Ti6InBi [Pm-3], neutral helium at an interstitial site (He_i), supercell of 32 atoms
functional: BEEF-vdW
density of states within about 0.4 eV of the Fermi level: 1.473 states/eV per atom

Ti3Ga [Pm-3n], aluminum substituting for gallium (AlGa), substitution level 1/8
functional: HSEsol
density of states within about 0.4 eV of the Fermi level: 0.933 states/eV per atom

ilmenite-type ZnSnO3, molybdenum substituting for zinc (MoZn), substitution level 1/8
functional: r2SCAN0
remark: doubtful: the moment doesn't fit the electron count, so bands are partly filled on this k-mesh
calculated widest gap near the Fermi level: 2.126 eV
calculated gap between filled and empty levels: 0.000 eV
net spin moment of the cell: 3 μB
largest spin moment on one atom: 2.019 μB
observed: undoped ZnSnO3 (R-3): band gap 3.7 eV (powder, optical absorption)

Ga2Al2BAs5 [Cm], neutral Al-on-As antisite (site 4 of 5), 30-atom cell, from the pure elements
functional: r²SCAN
formation energy: 3.1 eV

Na2SiTeO6 [R3], neutral tellurium monovacancy (VTe), supercell of 40 atoms
functional: TM
net spin moment of the cell: 6 μB
largest spin moment on one atom: 0.675 μB

NbSi4C5 [I-4m2], neutral silicon on the niobium site (SiNb), supercell of 50 atoms
functional: r²SCAN
remark: doubtful: the cells may differ in a second way, such as a distortion that only some of them made, so their differences needn't come from the stated change
largest shift of a host atom: 0.143 Å

Mg5Zn3 [C2/m], gold substituting for zinc (AuZn) (next to 8 Mg and 4 Zn), substitution level 1/12
functional: GGA-PBEsol
remark: doubtful
density of states within about 0.4 eV of the Fermi level: 0.319 states/eV per atom

L21 UNi2In, (110) face, 9.0 Å thick film
functional: GGA-PBEsol
mean distance to the nearest neighbour: 2.605 Å
distance between the film's outermost nuclei: 6.974 Å
shortest distance between two atoms: 2.520 Å

La3Cu2Zn7 [C2/m], nickel substituting for copper (NiCu), substitution level 1/6
functional: GGA-PBEsol
density of states within about 0.4 eV of the Fermi level: 0.631 states/eV per atom

Hf4TeSe3H4I4 [R3m]
functional: rVV10
volume: 22 Å³/atom

Sn4GeSe5 [I4], (100) face, 13.9 Å thick film
functional: LDA
remark: doubtful: it includes the strain energy of another functional's geometry
surface energy: 0.4 J/m2

ScPtNiGa [P63mc], (11-20) face, 10.4 Å thick film
functional: GGA-PBEsol
work function: 4.3 eV

YRh2B2C [I4/mmm], (100) face, 7.5 Å thick film
functional: GGA-PBEsol
density of states within about 0.2 eV of the Fermi level: 0.357 states/eV per atom

BeCdSe2 [Pna21], (100) surface, 13.5 Å film
functional: MACE-MPA-0+D3(BJ) (machine-learned potential)
surface energy: 0.5 J/m2

MgCd2Zn2Se5 [R3m], (11-20) face, 4.1 Å thick film
functional: HSE
surface energy: 0.3 J/m2

Sr2GeS4 [Fddd]
functional: HSE
density: 3.192 g/cm³
mean distance to the nearest neighbour: 2.433 Å
lattice constant a: 7.818 Å
lattice constant b: 12.55 Å
lattice constant c: 15.96 Å
mean distance from Sr to its 6 nearest neighbours: 3.017 Å
observed: Sr2GeS4 (monoclinic, P21/m): density 3.51 g/cm³